compound	space group	case	method	remark	result	experimental value
Ni2CuSn	I-4m2	-	r2SCAN	-	phonon-limited in-plane resistivity ρ_ab at 300 K 8.448 μΩ-cm; e-ph resistivity at 300 K (I ∥ c) 9.252 μΩ-cm; total EPC strength λ 0.268; mean free path of electrons at 300 K 9.094 nm	-
KB₃S₅	P1	-	r2SCAN	-	lowest optical phonon frequency at Γ (imaginary shown as negative) 71.44 cm⁻¹; relative permittivity ε_r (electronic contribution, averaged over directions) 4.033; mean long-wavelength refractive index 2.008	-
TlGa₄AlSb₆	P3m1	-	r2SCAN	-	lowest optical phonon frequency at Γ (imaginary shown as negative) 22.30 cm⁻¹	-
PbHgSSe	P3m1	-	PBEsol	doubtful	m_e* 0.15 m_e	-
ordered YAgSe₁.₅S₀.₅	Cm	at a pressure of 2 GPa	PBEsol	-	volume 23.1 Å³ per atom	-
zincblende BP	-	uniaxial [110] strain of -2%	PET-MAD-S 1.6 (machine-learned potential)	-	volume 11.5 Å³ per atom	unstrained BP (F-43m): volume 11.77 Å³/atom (diffraction)
NiPdAgIn	Pmmm	-	r2SCAN	-	calculated band gap 0.00 eV	-
CoNiCuAl₂	P3m1	+3% shear deformation between [0001] and [11̄00]	HSE06	-	mean density of states in a window of roughly ±0.2 eV centred on E_F 0.373 states/eV per atom; energy difference ΔE with respect to the unstrained lattice 1.783 meV/atom; shear stress 1.459 GPa	-
PbGeO₄	I4̄m2	-	PET-OMat-S (machine-learned potential)	without LO-TO splitting	highest-frequency Γ mode without LO–TO splitting 692 cm⁻¹	-
Rb2InBiCl6	R3	-	r2SCAN	-	volume 35.2 Å³ per atom	-
TaCo₂B₂	I4/mmm	-	LDA	-	mean density of states in a window of roughly ±0.2 eV centred on E_F 0.594 states/eV per atom	-
Cs2KRbSeS	I212121	-	AM05	doubtful: it includes the strain energy of another functional's geometry	formation energy -0.99 eV/atom	-
Ag₂PtF₆	R3̄	+0.75% shear deformation between [11̄00] and [0001]	PET-MAD-S 1.6 (machine-learned potential)	-	energy difference ΔE with respect to the unstrained lattice 0.019 meV/atom; shear stress 0.079 GPa	-
LiBiTi₂O₆	Pmm2	-	r2SCAN	-	calculated direct band gap 3.573 eV	-
AgLaCuGa₂	I4̄m2	fixed MgLaCuGa₂ cell	PBEsol	-	(ρλ)_c 10.50 10⁻¹⁶ Ω m²	-
Al₃PAsSb	Cm	at a pressure of 1 GPa	PBEsol	without LO-TO splitting	highest-frequency Γ mode without LO–TO splitting 421 cm⁻¹	-
NbWSi₂C₄	P3m1	-	r2SCAN	-	volume 11.8 Å³ per atom	-
tetragonal SiS2	I-42d	+0.8% biaxial strain in the (100) plane	SG4	-	volume 21.9 Å³ per atom	unstrained SiS2 (I-42d): volume 21.34 Å³/atom (diffraction)
LiYPdGe	F4̄3m	-	LDA	-	formation energy -0.81 eV/atom	-
KAs₄O₆Br	P6/mmm	-	r2SCAN	-	lowest optical phonon frequency at Γ (imaginary shown as negative) 33.54 cm⁻¹; mean phonon thermal conductivity κ_ph at a temperature of 300 K 3.189 W/(m·K); basal-plane (⊥ c) lattice thermal conductivity at T = 300 K 4.552 W/(m·K); lattice thermal conductivity in the c direction at 300 K 0.462 W/(m·K); κ_l,avg (300 K, no isotope scattering) 3.191 W/(m·K)	-
WPtNi₂	I4̄m2	-	PBEsol	-	ρ_0λ averaged over transport directions 11.43 10⁻¹⁶ Ω m²; (ρλ)_ab 8.835 10⁻¹⁶ Ω m²; (ρλ)_c 27.73 10⁻¹⁶ Ω m²; ν_VRH 0.327; polycrystalline P-wave velocity 5.239 km/s; polycrystalline transverse sound velocity 2.654 km/s	-
CaLaZnSbO₆	Cm	-	PBEsol	-	calculated direct band gap 2.512 eV	-
MoPd4	R-3m	-	MACE-MPA-0 (machine-learned potential)	without LO-TO splitting	highest-frequency Γ mode without LO–TO splitting 199 cm⁻¹	-
ordered Ta₀.₅Nb₀.₅MoP₂	Amm2	-	r2SCAN	-	volume 15.1 Å³ per atom	-
TiSi₃C₄	P4̄m2	-	GLLB-SC	-	harmonic mean of the directional hole effective masses 0.659 m_e	-
Y₂CuAu	Fm3̄m	-	HSE06	-	lowest optical phonon frequency at Γ (imaginary shown as negative) 53.54 cm⁻¹	-
BaLa₂Cu	P4mm	-	PBEsol	without LO-TO splitting	highest-frequency Γ mode without LO–TO splitting 116 cm⁻¹	-
PdPtSb₂	P3̄m1	-	PBEsol	-	mean density of states in a window of roughly ±0.4 eV centred on E_F 0.490 states/eV per atom; highest zone-center phonon frequency of the computed cell 199.1 cm⁻¹	-
ZrS₃	P2₁/m	uniaxial [010] strain of -1.5%	LDA	-	volume 19.3 Å³ per atom	-
BaZnAgGe2	I-4m2	-	r2SCAN	-	formation energy -0.40 eV/atom	-
HfO₂	Pa3̄	-	PBEsol	-	formation energy -3.41 eV/atom	HfO2 (phase not stated): formation enthalpy -271.1 kcal/mol (298 K)
HfRuI2Br4	C2/m	-	PET-MAD-S 1.6+D3(BJ) (machine-learned potential)	doubtful: the cell and its end members may not have kept one structure	alloy formation enthalpy from the P3̄1m parent compounds HfRuI₆ and HfRuBr₆ 0.597 meV/atom	-